DFT results

GFN1-xTB (tight binding) gives wurtzite copper iodide [P63mc] (+3% uniaxial strain along [0001], other dimensions held) an energy relative to the unstrained cell of 7.313 meV/atom and a uniaxial stress, positive in tension of 2.585 GPa. LDA gives MoSeTe [P63mc] (+1.6% biaxial strain in the (0001) plane) a calculated band gap of 0.45 eV. PBE+D4 gives sulfur [P3121] a volume of 22.9 Å³/atom. In the lab, S (Fddd) shows a volume of 25.52 Å³/atom (diffraction). PET-OMAD-S (machine-learned potential) predicts that tiemannite (mercury selenide) has a volume of 28.8 Å³/atom. Measurements on HgSe (F-43m) find a volume of 28.07 Å³/atom (diffraction). HSE03 gives GeSi5 [P31m] a calculated smallest direct gap of 1.246 eV. EAM (force field) gives W4Ag [I4/mmm] a volume of 16.4 Å³/atom. PBE+U gives EuAu4Sb12 [Im-3] a volume of 28.6 Å³/atom. MACE-MPA-0 (machine-learned potential) predicts that SrCuOS [Cmcm] has a bulk modulus of 54 GPa.